How well do first-principles methods describe KIn(TeO3)2 (Pnma)?

Volume: calculated: revPBE+D3 16.17 Å³/atom; DFT-PBEsol 15.87 Å³/atom; rev-vdW-DF2 16.03 Å³/atom; r2SCAN+D3 15.77 Å³/atom; AM05 16.75 Å³/atom; hybrid DFT (HSE06) 16.69 Å³/atom; DFT (LDA) 14.69 Å³/atom; DFT-PBE 17.42 Å³/atom; PBE+D3 16.2 Å³/atom; rVV10 16.43 Å³/atom; DFT (r2SCAN) 16.28 Å³/atom; PBE0 16.74 Å³/atom; r2SCAN+rVV10 15.63 Å³/atom; r2SCAN0 16.04 Å³/atom | lab: 16.01 Å³/atom (298 K, diffraction)